Computed values

WVS3Te (P3m1) was studied in PBE+D3(BJ), where its E_form equals -0.72 eV/atom.

Ba₂AlNbO₆ (Fm-3m, cubic) was studied in RPBE, where its E_form equals -2.87 eV/atom.

Within r2SCAN meta-GGA, BaSc₂TiO₆ (R32, rhombohedral) is found to have an E_form of -3.32 eV/atom.

PbSnO₂S (P4/mmm, tetragonal) was studied in MACE-MPA-0 (machine-learned potential), where its E_form equals -0.96 eV/atom.

Within BLYP, Ta₂CO (P-6m2, hexagonal) (remark: doubtful: it includes the strain energy of another functional's geometry) is found to have an E_form of -1.17 eV/atom.

brookite TiO2 (Pbca) was studied in SevenNet-l3i5 (machine-learned potential), where its E_form equals -3.03 eV/atom. When TiO2 (Pbca) is measured, the formation enthalpy is -941.8 kJ/mol (brookite, 298 K).

ordered Sn₀.₅Ge₀.₅S (R3m, rhombohedral) was studied in rev-vdW-DF2, where its E_form equals -0.46 eV/atom.

Pb4SSe2Te (Pm) was studied in GGA-PBEsol (remark: doubtful: it includes the strain energy of another functional's geometry), where its E_form equals -0.45 eV/atom.

CSi₇ (Pm, monoclinic) was studied in r2SCAN meta-GGA, where its E_form equals 0.17 eV/atom.

CdZnSeTe (R3m, rhombohedral) was studied in DFT-LDA (remark: doubtful: it includes the strain energy of another functional's geometry), where its E_form equals -0.39 eV/atom.

PbZnS₂ (P3m1, trigonal) was studied in DFT-LDA, where its E_form equals -0.58 eV/atom.

Within MACE-MPA-0 (machine-learned potential), Ti₂Ta₂Ru₅Al (Amm2, orthorhombic) is found to have an E_form of -0.63 eV/atom.

Within PBE+D3(BJ), Ta4SSe7 (P3m1) is found to have an E_form of -0.86 eV/atom.

BaTiO3 (Amm2) was studied in r2SCAN meta-GGA (remark: doubtful: it includes the strain energy of another functional's geometry), where its E_form equals -3.37 eV/atom. In experiments on BaTiO3 (P4mm), the formation enthalpy is -1660 kJ/mol (298 K, Barin's thermochemical tables).

ZrTiS2Se2 (P-3m1) was studied in PBE+D3(BJ), where its E_form equals -1.40 eV/atom.

Within GGA-PBE, Ge2BiIn3Se8 (C222) is found to have an E_form of -0.28 eV/atom.

MgZn6O7 (Imm2) was studied in DFT-LDA, where its E_form equals -2.02 eV/atom.

Within GGA-PBEsol, alpha-NiS (P6₃/mmc, hexagonal) is found to have an E_form of -0.39 eV/atom. Experimentally, it has a formation enthalpy of -92.8 kJ/mol (NiAs type, 298 K).

Within DFT-LDA, In₂NP (P3m1, trigonal) is found to have an E_form of -0.03 eV/atom.

Within PET-OMat-S (machine-learned potential), Ti₃CoPd₂Ge₃ (Amm2, orthorhombic) is found to have an E_form of -0.64 eV/atom.

NaAgBr₂ (P3m1, trigonal) was studied in PET-MAD-S 1.6 (machine-learned potential), where its E_form equals -1.22 eV/atom.

RuSb4 (P21/c) was studied in PET-MAD-S 1.6 (machine-learned potential), where its E_form equals -0.05 eV/atom.

Within MACE-MPA-0 (machine-learned potential), Mo2W3 (C2/m) is found to have an E_form of 0.00 eV/atom.

Within GGA-PBEsol, Pd3Cu3Sn2 (R-3m) (remark: doubtful: it includes the strain energy of another functional's geometry) is found to have an E_form of -0.20 eV/atom.